In the lab, unstrained Al4C3 (R-3m) shows a volume of 11.42 Å³/atom (diffraction). Calculations on rhombohedral Al4C3 (space group R-3m) (uniaxially strained by -1% along [1-100]) with PET-OMat-S (machine-learned potential) yield a mean atomic volume of 11.6 Å³/atom. Calculations on monoclinic CuHg2ScTe4 (space group Cm) with DFT (r2SCAN) yield a mean atomic volume of 32.8 Å³/atom. Calculations on rhombohedral RaIn2H6 (space group R3m) with DFT (r2SCAN) yield a formation energy of 0.04 eV/atom. With r²SCAN+SOC, we obtain for Y2NBi (space group P4/nmm) (-2% biaxial strain in the (110) plane) a density of states within about 0.2 eV of the Fermi energy of 0.074 states/eV per atom, an E_strained − E_unstrained of 11.49 meV/atom and an average in-plane normal stress (+ tensile, − compressive) of -4.126 GPa. Calculations on CuGaAl (space group F-43m) with DFT-LDA yield a mean atomic volume of 15.1 Å³/atom. With DFT (r2SCAN), we obtain for tetragonal AgLaPt (space group P4/nmm) a bulk resistivity × MFP, c direction of 17.18 10⁻¹⁶ Ω m². With DFT (PBEsol), we obtain for rhombohedral Sb3GaS3Se3 (space group R3) a mean atomic volume of 25.6 Å³/atom. Calculations on Pd3Se2 (space group R32) (at 7.5 GPa) with PBEsol+SOC yield a density of states within about 0.2 eV of the Fermi energy of 0.343 states/eV per atom. With hybrid DFT (HSE06), we obtain for rhombohedral Ba4N2FI (space group R-3m) a Debye temperature (elastic) of 211.6 K. Calculations on monoclinic Ba3Pd3Zn3Ga2Si (space group Cm) with DFT-LDA (remark: doubtful: it includes the strain energy of another functional's geometry) yield a formation energy of -0.49 eV/atom. With DFT-LDA, we obtain for γ-MoC (space group P-6m2) a mean atomic volume of 10.0 Å³/atom. With r²SCAN+rVV10, we obtain for Y3Co2Zn (space group P4/mmm) a mean atomic volume of 20.4 Å³/atom.